First-principles data

| crystal | symmetry | observed | method | remark | result |
|---|---|---|---|---|---|
| tetragonal LaCoSi | P4/nmm | - | r²SCAN+rVV10 | - | density 6.35 g/cm³; energy above competing phases -67 meV/atom; cohesive energy 5.32 eV/atom; states at Fermi level 0.29 per eV per atom |
| tetragonal KPd2SiTe4 | I-42m | - | r2SCAN | - | formation energy -0.36 eV/atom |
| tetragonal HfNbGe | I4/mmm | - | r2SCAN | - | volume 18.2 Å³/atom |
| orthorhombic GdAlB4 | Cmmm | - | r2SCAN | - | largest atomic moment 6.96 μB; magnetisation 0.00 T; size of the spin polarisation at Fermi level 0.0 %; lead of parallel spins over the best other order -12 meV per magnetic atom |
| triclinic Ca2Hf3Ta2O13 | P1 | - | r2SCAN | - | formation energy -3.50 eV/atom |
| orthorhombic PrLuO3 | Cmcm | - | HSE06 | 4f levels left out | calculated least direct gap 3.69 eV |
| hexagonal FrCsSe2 | P-62m | - | the RPA on the volume (on PBEsol's orbitals) | - | volume by the RPA 45.26 Å³ per atom |
| monoclinic RbCrBr3 | C2/c | - | r²SCAN+rVV10 | - | net magnetic moment 0.00 μB/atom |
| orthorhombic Ca2BN2F | Immm | Ca2BN2F (Pnma): volume = 13.91 Å³/atom (diffraction) | r2SCAN | - | volume 13.7 Å³/atom |
| tetragonal EuRe2Si2 | I4/mmm | - | r2SCAN | - | volume 17.6 Å³/atom |
| marcasite iron ditelluride | - | band gap = 0.92 eV (thermal gap) | HSE06 | - | calculated band gap 1.09 eV |
| cubic Rb2NaCrCl6 | Fm-3m | - | r²SCAN+U+rVV10 | - | calculated band gap 2.82 eV |